{"formula": "Li2SrGeS4", "sg": "I-42m", "xc": "PBEsol", "volume [Å³/atom]": 20.4, "experiment": "volume 20.73 Å³/atom (293 K, diffraction)"}
{"formula": "Ge2O3", "sg": "P21/c", "xc": "PBEsol", "volume [Å³/atom]": 10.9}
{"formula": "CoRhIn₂O₈", "sg": "P1̄, #2", "xc": "MACE-MPA-0 (machine-learned potential)", "volume [Å³/atom]": 11.7}
{"formula": "C₂BiO₃", "sg": "C2/m, #12", "xc": "r2SCAN+D3(BJ)", "volume [Å³/atom]": 13.7}
{"formula": "Mg₃BN₃", "sg": "P4/mmm, #123", "case": "at 16 GPa", "xc": "r2SCANh", "volume [Å³/atom]": 9.5, "experiment": "Mg3BN3 (P63/mmc) at ambient pressure: volume 12.46 Å³/atom (diffraction)"}
{"formula": "ordered Ba₀.₈₇₅Sr₀.₁₂₅O", "sg": "P6̄m2, #187", "xc": "rigid-ion Morse (force field)", "volume [Å³/atom]": 20.4}
{"formula": "Ni₃C", "sg": "R3̄c, #167", "case": "+1% uniaxial strain along [11-20]", "xc": "r2SCAN+rVV10", "volume [Å³/atom]": 9.5}
{"formula": "Lu3AsS2", "sg": "P-3m1", "xc": "r2SCAN", "volume [Å³/atom]": 20.5}